First-principles data

tetragonal Zr-Ta compound Zr2Ta5 [I4/mmm] / r²SCAN / N(E) within ~0.2 eV of E_F 1.309 states/eV per atom
monoclinic LaNa2SbSe4 [P2/m] / PET-MAD-S 1.6 (machine-learned potential) / G_Hill 22.19 GPa / E_VRH 55.30 GPa / ν_H 0.246 / longitudinal sound speed in the polycrystalline material 3.729 km s⁻¹ / transverse wave speed c_T in a polycrystalline solid 2.164 km s⁻¹ / Debye temperature derived from elastic moduli 237.5 K
rhombohedral ZnSiO3 [R3c] / PBEsol+U / conduction-band effective mass 0.32 mₑ
monoclinic InGeSb [Cm] / PBEsol / formation energy 0.08 eV/atom
tetragonal Cu2MoTe4 (copper molybdenum telluride) [I-42m] / PBEsol+DMFT / largest long-lived d-shell local moment in the paramagnetic state 0.000 μ_B / largest instantaneous d-shell moment m_inst 1.794 μ_B
AuBSe2 [I-42d] / r²SCAN / conduction-band effective mass 0.10 mₑ
trigonal SnGeS3 [P-31m] / vdW-DF / N(E) within ~0.2 eV of E_F 0.465 states/eV per atom
orthorhombic CsNaTa2O6 (cesium sodium tantalum oxide) [Amm2] / LDA (remark: doubtful: it includes the strain energy of another functional's geometry) / formation energy -2.87 eV/atom
monoclinic Ba4SiGe3 [Cm], +1.6% uniaxial strain along [010] / AM05 / N(E) within ~0.2 eV of E_F 0.337 states/eV per atom
tetragonal Cr-Au-In compound CrAu6In [P4/mmm], spins alternating (001) planes / PBEsol / calculated energy band gap 0.00 eV
cubic Rn [Im-3m] / r2SCAN+D3(BJ) / energy relative to the face-centred cubic (fcc) structure 8.90 meV/atom
monoclinic Al2Cu2SiGeSe8 [C2] / SevenNet-0+D3(BJ) (machine-learned potential) / mean atomic volume 22.7 Å3/atom
NiCO5 [P1], spins up-down-up-down / rVV10 / net spin moment 0.00 μB per atom
Cs2Rb2Cu2PAs [Pm] / PBEsol / hole conductivity effective mass (directional harmonic mean) 1.110 mₑ
cubic Kr [Fm-3m], at 8 GPa / r2SCAN+D3(BJ) / calculated minimum vertical band gap 8.764 eV; vs experiment: Kr (solid, Fm-3m) at ambient pressure: band gap 11.7 eV (20 K, optical absorption)
trigonal BaPtBiO6 (barium platinum bismuth oxide) [P312] / PBEsol / mean atomic volume 16.3 Å3/atom
Sr4Ti4O11 [Amm2] / PBEsol / net spin moment 0.08 μB per atom
Ag8Li [P-3m1], on the lattice of Ag8Cu / r²SCAN / N(E) within ~0.2 eV of E_F 0.261 states/eV per atom
ZrCoGe [Pnma], +1% biaxial strain in the (001) plane / PBEsol / mean atomic volume 15.2 Å3/atom
rock-salt YN [Fm-3m], -1% uniaxial strain along [001] / r²SCAN / mean atomic volume 14.6 Å3/atom; vs experiment: unstrained YN (Fm-3m): volume 14.50 Å³/atom (diffraction)
B2NP, sheet / LDA / ionization energy 5.67 eV
orthorhombic In7P3As3Sb [Imm2] / PBEsol (remark: without LO-TO splitting) / highest optical phonon frequency at Γ 306 cm⁻¹
Mn5Pt [P-62m] / PBEsol (remark: without LO-TO splitting) / highest optical phonon frequency at Γ 285 cm⁻¹
tetragonal Ru-Ni-Ga compound RuNi12Ga3 [P4/mmm] / MS-PBEl / net spin moment 0.38 μB per atom